First-principles data

We ran PET-OMat-S (machine-learned potential) on TiHf4Ta3Si8 [Pmm2, No. 25] and found that its enthalpy of formation is -0.37 eV/atom.
We ran WC on PdRbCsCl6 [F-43m, No. 216] (remark: doubtful: it includes the strain energy of another functional's geometry) and found that its enthalpy of formation is -1.26 eV/atom.
We ran vdW-DF-C09 on Sn3GeS4Se4 [P3m1, No. 156] (remark: doubtful: it includes the strain energy of another functional's geometry) and found that its enthalpy of formation is -0.41 eV/atom.
We ran GGA-PBEsol on orthorhombic platinum silicide [Pnma, No. 62] and found that its enthalpy of formation is -0.69 eV/atom. Experiment gives it a formation enthalpy of -120 kJ/mol (298.15 K).
When Zr4O4Te3S [R3, No. 146] is calculated with GGA-PBE, the enthalpy of formation is -2.07 eV/atom.
When hexagonal tantalum disilicide is calculated with GGA-PBE, the enthalpy of formation is -0.48 eV/atom. Experiment gives it a formation enthalpy of -28.466 kcal/mol, or -0.41147 eV/atom (298 K).
When AgTh2 [I4/mcm, No. 140] is calculated with PET-MAD-S 1.6 (machine-learned potential), the enthalpy of formation is -0.19 eV/atom.
When YSiGeTaO8 [I-4, No. 82] is calculated with vdW-DF-C09 (remark: doubtful: it includes the strain energy of another functional's geometry), the enthalpy of formation is -2.90 eV/atom.
We ran optB88-vdW on CdZn3Se4 [P-43m, No. 215] (remark: doubtful: it includes the strain energy of another functional's geometry) and found that its enthalpy of formation is -0.68 eV/atom.
We ran r²SCAN on AgK2As [Cmcm, No. 63] (remark: doubtful: it includes the strain energy of another functional's geometry) and found that its enthalpy of formation is -0.50 eV/atom.
When Al2Ga2NAs3 [Cm, No. 8] is calculated with RPBE (remark: doubtful: it includes the strain energy of another functional's geometry), the enthalpy of formation is -0.42 eV/atom.
When Fe3Mn3HfSi5Ge [P1, No. 1] is calculated with GGA-PBEsol (remark: not the ground state), the enthalpy of formation is -0.54 eV/atom.
When HfTiNb2O8 [Cm] is calculated with GGA-PBEsol, the enthalpy of formation is -2.94 eV/atom.
We ran r²SCAN on W2CaSrO8 [I-4, No. 82] (remark: doubtful: it includes the strain energy of another functional's geometry) and found that its enthalpy of formation is -2.87 eV/atom.
We ran MACE-MPA-0 (machine-learned potential) on Zr2OsCu [P4/mmm] and found that its enthalpy of formation is -0.33 eV/atom.
We ran SevenNet-0+D3(BJ) (machine-learned potential) on SnGeO4 [P2_1/c, No. 14] and found that its enthalpy of formation is -1.76 eV/atom.
When Li3NaC2O6 [C2/m, No. 12] is calculated with GGA-PBEsol, the enthalpy of formation is -1.81 eV/atom.
We ran MACE-MPA-0 (machine-learned potential) on Al4P3As [Amm2, No. 38] and found that its enthalpy of formation is -0.59 eV/atom.
We ran MS2 on AuRbI2Br [P-1, No. 2] (remark: doubtful: it includes the strain energy of another functional's geometry) and found that its enthalpy of formation is -0.85 eV/atom.
When CoWP [Pnma] is calculated with LDA (remark: doubtful: it includes the strain energy of another functional's geometry), the enthalpy of formation is -0.58 eV/atom.
We ran LDA on β-indium monoselenide and found that its enthalpy of formation is -0.47 eV/atom. In experiments on InSe (rhombohedral, R3m), the formation enthalpy is -118 kJ/mol (298 K).
When Si6GeC3Sn2 [P1, No. 1] is calculated with PET-OMat-S (machine-learned potential), the enthalpy of formation is 0.39 eV/atom.
We ran rSCAN on PdTiZr2Si4 [Pm, No. 6] and found that its enthalpy of formation is -0.65 eV/atom.
When AgCuAl3 [P3m1] is calculated with MACE-MPA-0 (machine-learned potential), the enthalpy of formation is -0.05 eV/atom.